We ran r²SCAN+U+rVV10 on CoRe₂O₈ in P-3m1, No. 164 and found that its magnetization M is 0.3 Bohr magnetons per atom. When it is measured, the saturation moment per atom is 0.1818 μB (powder, 2 K, VSM M-H curve to 9 T).
When MgV5O12 in P1 is calculated with r²SCAN+U, the magnetization M is 0.2 Bohr magnetons per atom.
When LiCrSi2O6 in C2/c is calculated with r²SCAN+U, the magnetization M is 0.0 Bohr magnetons per atom.
We ran r2SCAN meta-GGA on B2 TiCo and found that its magnetization M is 0.4 Bohr magnetons per atom.